Simulation summary

| Compound | Symmetry | System | Method | Remark | Result | expt. |
|---|---|---|---|---|---|---|
| TiSnS3Se | P3m1 | neutral Se vacancy, 24-atom cell, from the pure elements | PET-OMat-S (machine-learned potential) | doubtful: it includes the strain energy of another functional's geometry | formation enthalpy 1.8 eV | - |
| rhombohedral InS | R3m | sheet, 1 layer | HSE06@PBE | - | IP 6.9 eV | - |
| PbTe | - | (010) film, about 8 Å thick, with S for the outermost Te | DFT-LDA | - | IP 4.9 eV | - |
| B1 NaH | - | - | PET-MAD-S 1.6 (machine-learned potential) | - | cell volume per atom 14 Å3/atom | volume 14.53 Å³/atom (diffraction) |
| orthorhombic FeAs2 (010) | Pnnm | 17.6 Å film | hybrid DFT (HSE06) | doubtful: the step to a band edge, which was taken from another method's bands, may not hold here | calculated minimum direct band gap 1.338 eV | - |
| orthorhombic CoNiGeSi (010) | Pmc21 | 11.5 Å film | DFT-LDA | - | mean NN distance 2.240 angstrom; slab thickness between the outermost nuclei 10.31 angstrom; min. internuclear distance 2.176 angstrom | - |
| monoclinic TaW2Mo2 (100) | C2/m | 6.5 Å film | DFT (r2SCAN) | - | mean NN distance 2.640 angstrom; slab thickness between the outermost nuclei 4.917 angstrom; min. internuclear distance 2.629 angstrom | - |
| rhombohedral Mg2Pt3O8 (0001) | R-3m | 9.7 Å film | DFT (PBE) | - | EA 5.2 eV | - |